{"formula": "La2PdO2", "sg": "I4/mmm", "xc": "HSE06", "computed minimum direct energy gap [eV]": 0.46, "computed band gap including spin-orbit coupling [eV]": 0.29}
{"formula": "IrAs3", "sg": "Im-3", "xc": "r²SCAN", "rate of change of the band gap with pressure [meV/GPa]": 31.3, "computed V(dE_g/dV) [eV]": -4.49, "computed V(∂Eg^dir/∂V) [eV]": -4.49, "K [GPa]": 143, "measured": "bulk modulus = 150 GPa (skutterudite)"}
{"formula": "FeCo2Pt3", "sg": "Cmmm", "xc": "r²SCAN", "magnetic polarization J [T]": 1.23, "spin polarisation P(EF) [%]": -49}
{"formula": "Cs2FeO4", "sg": "Pnma", "xc": "r²SCAN+U", "elastic stiffness C11 [GPa]": 40.4, "elastic stiffness C12 [GPa]": 18.8, "elastic stiffness C13 [GPa]": 18.2, "elastic stiffness C22 [GPa]": 44.1, "elastic stiffness C23 [GPa]": 17.7, "elastic stiffness C33 [GPa]": 40.5}
{"formula": "Ta₅VW₆", "sg": "Immm, No. 71", "xc": "r²SCAN", "remark": "metallic, and in good metals electrons carry most of the heat", "bulk-to-shear modulus ratio": 3.61, "speed of sound (longitudinal) [km s⁻¹]": 4.49, "shear-wave speed cs [km s⁻¹]": 2.02, "vm [km s⁻¹]": 2.28, "characteristic Debye temperature Θ [K]": 267, "minimum lattice thermal conductivity κ_min [W/m·K]": 0.73}
{"formula": "C₂₆H₃₆Cd₂N₂S₆", "sg": "P1̄, No. 2", "xc": "r²SCAN+rVV10", "bulk-to-shear modulus ratio": 2.36, "speed of sound (longitudinal) [km s⁻¹]": 3.36, "shear-wave speed cs [km s⁻¹]": 1.75, "vm [km s⁻¹]": 1.96, "characteristic Debye temperature Θ [K]": 262, "minimum lattice thermal conductivity κ_min [W/m·K]": 0.77}
{"formula": "ε-VO(PO4)", "sg": "Cc", "xc": "r²SCAN", "volume per atom [Å³/atom]": 11.7, "measured": "VO(PO4) (Pnma): volume = 11.87 Å³/atom (diffraction)"}
{"formula": "Ga₈Ni₃Pd₂", "sg": "Cmmm, No. 65", "xc": "r²SCAN", "bare Drude plasma energy [eV]": 5.93, "minimum unscreened plasma energy over polarizations [eV]": 5.56, "lowest plasmon frequency [eV]": 14.94, "negative of the ratio of the real to the imaginary part of the permittivity at 633 nm": 0.53, "solar absorptivity of the opaque material [%]": 32, "visible light transmittance of a 10 nm film [%]": 33}
{"formula": "Tc3Ru", "sg": "P63/mmc", "xc": "r²SCAN", "mean interband ε″ (800–2500 nm)": 51}
{"formula": "Cd₂Cs₂S₄Sr", "sg": "C2/m, No. 12", "xc": "r²SCAN+rVV10", "energy above hull (E_hull) [meV per atom]": 5, "atomization energy per atom [eV atom⁻¹]": 3.47, "density [g/cm3]": 4.37}
{"formula": "Rb2Na2GeS4", "sg": "C2/c", "xc": "r²SCAN + spin-orbit coupling", "valence-band spin splitting [meV]": 0.00, "k-linear spin-splitting coefficient of the valence band [eV Å]": 0.00, "SOC-induced conduction-band spin splitting [meV]": 0.00, "conduction-band spin-splitting coefficient α [eV Å]": 0.00}
{"formula": "ScY₂Zn₆", "sg": "P6/mmm, No. 191", "xc": "r²SCAN", "R at λ = 450 nm [%]": 34, "R at λ = 550 nm [%]": 52, "R at λ = 633 nm [%]": 60, "R at λ = 650 nm [%]": 61}
{"formula": "GeSb₂Se₃Y₆", "sg": "C2/m, No. 12", "xc": "r²SCAN+rVV10", "imaginary dielectric function ε2 (interband only) at 0.5 eV": 8.5, "imaginary dielectric function ε2 (interband only) at 0.75 eV": 2.2, "imaginary dielectric function ε2 (interband only) at 1 eV": 1.1, "imaginary dielectric function ε2 (interband only) at 1.25 eV": 2.9, "imaginary dielectric function ε2 (interband only) at 1.5 eV": 4.8, "imaginary dielectric function ε2 (interband only) at 2 eV": 7.5}
{"formula": "AsBr₃Zn₃", "sg": "Pm, No. 6", "xc": "r²SCAN+rVV10", "energy spacing of the two uppermost valence bands [eV]": 0.58}
{"formula": "As₆Ba₂O₁₁", "sg": "P1, No. 1", "xc": "r²SCAN shifted to the HSE06 gap", "refractive index in the long-wavelength limit": 1.91, "ε∞": 3.66, "refractive index at 589 nm": 1.96, "birefringence in the long-wavelength limit": 0.085, "optical anisotropy Δn (589 nm)": 0.094, "Abbe number Vd": 28}
{"formula": "Mo₃S₄", "sg": "P1̄, No. 2", "xc": "r²SCAN", "n(Mo 4d) per atom summed over filled states": 5.2, "mean energy of the filled molybdenum 4d states measured from the Fermi level [eV]": -3.32, "n(S 3p) per atom summed over filled states": 4.3, "mean energy of the filled sulfur 3p states measured from the Fermi level [eV]": -5.06}